First-principles data

Compound	Symmetry	System	Theory	Remark	Result	experimental value
Si3Ge2Sn	P3m1	-	HSEsol	-	computed width of the largest electronic gap close to E_F 0.615 eV; computed HOMO-LUMO energy gap ΔE_HL 0.615 eV	-
rhombohedral Ga3PO7	No. 160	neutral O-site vacancy (2-fold site), 33-atom simulation cell	HSE06@PBE	-	computed width of the largest electronic gap close to E_F 4.109 eV; computed HOMO-LUMO energy gap ΔE_HL 4.109 eV	-
orthorhombic Sn3GeO8	No. 71	neutral Sn-site vacancy (site 2 of 2), 24-atom simulation cell	LDA	-	computed width of the largest electronic gap close to E_F 1.051 eV; computed HOMO-LUMO energy gap ΔE_HL 0.000 eV	-
rhombohedral Zn2SeTe	No. 160	-	HSE	-	computed width of the largest electronic gap close to E_F 1.586 eV; computed HOMO-LUMO energy gap ΔE_HL 1.586 eV	ZnSe0.5Te0.5 (alloy, F-43m): band gap = 2.12 eV
monoclinic YNbO4	No. 4	Hf atom occupying an Y lattice site, 1 out of 4	GGA-PBEsol	doubtful: the moment doesn't fit the electron count, so bands are partly filled on this k-mesh	computed width of the largest electronic gap close to E_F 2.637 eV; computed HOMO-LUMO energy gap ΔE_HL 0.000 eV	undoped YNbO4 (C2/c): band gap = 4.4 eV (transmittance)
trigonal Cu2InAlO4	No. 164	-	SCAN	-	computed width of the largest electronic gap close to E_F 0.977 eV; computed HOMO-LUMO energy gap ΔE_HL 0.977 eV	-
monoclinic Cd5ZnSSe5	No. 6	-	HSE03	-	computed width of the largest electronic gap close to E_F 1.310 eV; computed HOMO-LUMO energy gap ΔE_HL 1.310 eV	-
hexagonal LiBaBi	No. 189	-	r²SCAN	-	computed width of the largest electronic gap close to E_F 0.863 eV; computed HOMO-LUMO energy gap ΔE_HL 0.863 eV	-
trigonal In2AlP2As	No. 156	-	PW91	-	computed width of the largest electronic gap close to E_F 0.436 eV; computed HOMO-LUMO energy gap ΔE_HL 0.436 eV	-
Ba3HfTi2O9	Cm	neutral O vacancy (site 1 of 6), 30-atom cell	GGA-PBEsol	doubtful: the moment doesn't fit the electron count, so bands are partly filled on this k-mesh	computed width of the largest electronic gap close to E_F 1.829 eV; computed HOMO-LUMO energy gap ΔE_HL 0.000 eV	-
monoclinic Al6PAs5	No. 6	-	PBEsol+D3(BJ)	-	computed width of the largest electronic gap close to E_F 1.347 eV; computed HOMO-LUMO energy gap ΔE_HL 1.347 eV	-
trigonal Ge3Si5	No. 156	-	HSE06@PBE	-	computed width of the largest electronic gap close to E_F 0.948 eV; computed HOMO-LUMO energy gap ΔE_HL 0.948 eV	-
orthorhombic Hf3N2O3	No. 63	Nb atom occupying a Hf lattice site (next to 2 N and 4 O), 1 out of 12	HSE03	-	computed width of the largest electronic gap close to E_F 2.432 eV; computed HOMO-LUMO energy gap ΔE_HL 1.254 eV; net spin magnetic moment per cell 1 Bohr magnetons; largest atomic spin magnetic moment 0.459 Bohr magnetons	-
YTaO4	I-4m2	neutral O vacancy (next to 2 Ta), 30-atom cell	B3LYP	-	computed width of the largest electronic gap close to E_F 3.494 eV; computed HOMO-LUMO energy gap ΔE_HL 1.023 eV; net spin magnetic moment per cell 0.011 Bohr magnetons; largest atomic spin magnetic moment 0.001 Bohr magnetons	undoped YTaO4 (P2/c): band gap = 5.1 eV (powder, absorption edge and luminescence excitation)
GaAl3O6	Pm	neutral Ga interstitial, 30-atom cell	WC	doubtful: the moment doesn't fit the electron count, so bands are partly filled on this k-mesh	computed width of the largest electronic gap close to E_F 1.159 eV; computed HOMO-LUMO energy gap ΔE_HL 0.000 eV	GaAl3O6 (alloy, R-3c): band gap = 7.88 eV (film, XPS energy-loss onset)
Ca2H2ClBr	P4mm	Se substituting for Cl, 1 in 4	PBE+D3(BJ)	-	computed width of the largest electronic gap close to E_F 2.614 eV; computed HOMO-LUMO energy gap ΔE_HL 0.000 eV	-
w-BN	-	-	HSE	-	computed width of the largest electronic gap close to E_F 6.524 eV; computed HOMO-LUMO energy gap ΔE_HL 6.524 eV	BN (phase not stated): band gap = 5.8 eV (298 K)
trigonal Se	No. 152	S on a lattice site, 1 out of 27	HSE06@PBE	-	computed width of the largest electronic gap close to E_F 1.017 eV; computed HOMO-LUMO energy gap ΔE_HL 1.017 eV	undoped Se (P3121): band gap = 1.8 eV (298 K)
AlB3P2As2	R3m	neutral Al-on-As antisite (3-fold site), 32-atom cell	HSE	-	computed width of the largest electronic gap close to E_F 0.594 eV; computed HOMO-LUMO energy gap ΔE_HL 0.000 eV; net spin magnetic moment per cell 0.000 Bohr magnetons; largest atomic spin magnetic moment 0.000 Bohr magnetons	-
BaScO2I	C2/c	Se substituting for I, 1 in 6	HSE03	-	computed width of the largest electronic gap close to E_F 2.350 eV; computed HOMO-LUMO energy gap ΔE_HL 0.990 eV; net spin magnetic moment per cell 1 Bohr magnetons; largest atomic spin magnetic moment 0.725 Bohr magnetons	-
trigonal Mo4Se5Te3	No. 156	-	PBE0@PBE	-	computed width of the largest electronic gap close to E_F 1.490 eV; computed HOMO-LUMO energy gap ΔE_HL 1.490 eV	-
Mg2Hg2ZnTe5	Cm	-	GGA-PBE	-	computed width of the largest electronic gap close to E_F 0.826 eV; computed HOMO-LUMO energy gap ΔE_HL 0.826 eV	-
trigonal In4Se3S	No. 156	Pb atom occupying an In lattice site (site 4 of 4), biaxial ε_∥ = +1% on (0001), 25% Pb	HSE	-	computed width of the largest electronic gap close to E_F 0.816 eV; computed HOMO-LUMO energy gap ΔE_HL 0.000 eV	-
monoclinic GeSi2O6	No. 5	-	HSE06@PBE	-	computed width of the largest electronic gap close to E_F 6.676 eV; computed HOMO-LUMO energy gap ΔE_HL 6.676 eV	-